Within SevenNet-l3i5 (machine-learned potential), LiFeMn2O6 (R3, rhombohedral) is found to have a bulk modulus B of 130 GPa.
TaCrAlC (P63mc) was studied in PET-OMat-S (machine-learned potential), where its bulk modulus B equals 159 GPa.
cubic SrZrO3 was studied in DFT (PBE), where its bulk modulus B equals 153 GPa. Experimentally, SrZrO3 (Pnma) has a bulk modulus of 157 GPa (powder, quoted from McKnight et al. and Knight and Bull).
Within MACE-MPA-0 (machine-learned potential), Ti3Pt3GeSi2 (P-6) is found to have a bulk modulus B of 163 GPa.